Q: What does r²SCAN+D3 give for Mg(OH)<sub>2</sub> (magnesium hydroxide) (Fdd2, No. 43)?
A: The average volume per atom is 7.2 Å3/atom.
As measured, Mg(OH)2 (P-3m1) has a volume of 8.20 Å³/atom (diffraction).

Task: estimate the r²SCAN+U+rVV10 result for Na<sub>3</sub>Mn<sub>2</sub>AuO<sub>6</sub> (C2/m, No. 12).
Answer: average volume per atom 11.7 Å3/atom

Task: estimate the DFT (r2SCAN) result for Y<sub>2</sub>ZrO<sub>4</sub>S (R-3m, No. 166).
Answer: average volume per atom 14.3 Å3/atom

Q: What does DFT (r2SCAN) give for W<sub>4</sub>CoB<sub>3</sub> (I4/mcm, No. 140)?
A: The average volume per atom is 11.0 Å3/atom.